DFT results

Compound, Symmetry, System, Functional, Result, experiment
NaLaGeS4, P21/m, -, r2SCAN meta-GGA, formation energy -1.43 eV per atom, -
orthorhombic SmSI, No. 59, temperature: 300, r2SCAN+rVV10, largest principal value of the lattice thermal conductivity tensor at 300 K from r²SCAN with van der Waals interactions 2.4 W m⁻¹ K⁻¹; mean κ_lat at 300 K with no phonon–isotope scattering (r2SCAN phonon BTE) 1.77 W m⁻¹ K⁻¹; relative weight of four-phonon processes in the scattering of heat-conducting phonons at 300 K (r2SCAN Boltzmann transport) 28 %; phonon MFP at 50% of cumulative κL at 300 K from the Boltzmann transport equation with r2SCAN 7.1 nm, -
Sc2C, P-3m1, -, r2SCAN meta-GGA, crystal density 3.12 g/cm3; density of states at the Fermi energy 0.68 per eV per atom, -
SrSb3, Pm-3m, "wavelength: 513, thickness: 10", r2SCAN+rVV10, CIELAB chroma 6; solar absorptance αs (flat surface) 19 %; visible light transmission (VLT) at 10 nm film thickness 25 %; width of the photon-energy interval showing hyperbolic behaviour 0.00 eV; 513 nm reflectivity contrast between light polarizations 0 points, -
orthorhombic KNO2F(NO3), No. 38, -, r2SCAN meta-GGA, magnetic moment 0.00 μ_B/atom, -
RuSi2, Cmce, -, r2SCAN meta-GGA, magnetic moment 0.00 μ_B/atom, -
cubic KMgSb, No. 216, -, r2SCAN meta-GGA, magnetic moment 0.00 μ_B/atom, -
monoclinic RbK(IO3)2, No. 14, -, HSE06 hybrid DFT, calculated minimum direct band gap 5.58 eV, -
cubic LaB6, No. 221, -, "PBEsol, fully quasi-harmonic", PBEsol orientation-averaged coefficient of linear thermal expansion α at 300 K in the full quasiharmonic approximation 5.5 ×10⁻⁶ K⁻¹, linear thermal expansion coefficient 6.4 10⁻⁶/K (293 to 1073 K)
Y3IrI3, P21/m, -, r2SCAN+rVV10, magnetic moment 0.00 μ_B/atom, -
triclinic HgSnP2Se6, No. 2, -, DD-r2SCANH with spin-orbit coupling, DD-r2SCANH minimum direct gap minus fundamental gap 0.02 eV, -
hexagonal ZrPdIn, No. 189, -, r2SCAN+rVV10, mean atomic volume 19.2 Å3/atom, -
tetragonal Ba2IrNbO6, No. 123, -, r2SCAN meta-GGA, crystal density 8.08 g/cm3; formation energy ΔEcp relative to the most competing phases 96 meV atom⁻¹; atomization energy per atom 6.00 eV per atom; density of states at the Fermi energy 0.15 per eV per atom, -
tetragonal NaScF4, No. 140, -, r2SCAN meta-GGA, mean atomic volume 11.6 Å3/atom, "NaScF4 (P31): volume 12.50 Å³/atom (293 K, diffraction)"
orthorhombic CaI2·H2O, No. 44, -, r2SCAN+rVV10, mean atomic volume 21.5 Å3/atom, -
monoclinic ScTiTaO6, No. 14, -, HSE06 hybrid DFT, calculated minimum direct band gap 5.02 eV; bandgap calculated with spin–orbit coupling (SOC) 5.00 eV, -
K2NaAlH6, Fm-3m, -, "a calculation of effective masses (r2SCAN on HSE06's structure, without spin-orbit coupling)", mean hole effective mass mh* 1.08 m0; electron density-of-states effective mass 0.41 m0; smallest principal value of the conduction-band effective mass tensor 0.41 m0; effective electron mass mn* in the direction of largest mass 0.41 m0; vertical energy gap from the conduction band edge to the next band up 3.24 eV; hole density-of-states effective mass 2.35 m0, -
tetragonal LaIrPtSi2, No. 119, -, r2SCAN+rVV10, crystal density 11.07 g/cm3; atomization energy per atom 6.58 eV per atom; density of states at the Fermi energy 0.52 per eV per atom, -
tetragonal RbRhP, No. 129, -, "phonons alone in r2SCAN, at 300 K", electron mean free path λ at 300 K (r2SCAN) 15.0 nm, -
Cs2CaSiO4, Pmn21, -, r2SCAN meta-GGA, crystal density 4.14 g/cm3; atomization energy per atom 5.11 eV per atom, -
tetragonal ScOs2Si2, No. 139, -, r2SCAN meta-GGA, magnetic moment 0.00 μ_B/atom, -
tetragonal Sr2GaNbO6, No. 139, -, DD-r2SCANH with spin-orbit coupling, calculated VBM–CBM gap 5.39 eV, "Sr2GaNbO6 (I4/m): band gap 3.8 eV (powder, diffuse reflectance)"
monoclinic La4GeBr5, No. 12, -, r2SCAN+rVV10, crystal density 5.06 g/cm3; formation energy ΔEcp relative to the most competing phases 26 meV atom⁻¹; atomization energy per atom 4.67 eV per atom; density of states at the Fermi energy 0.43 per eV per atom, -
monoclinic RhVO4, No. 9, -, r2SCAN meta-GGA, formation energy -1.84 eV per atom, -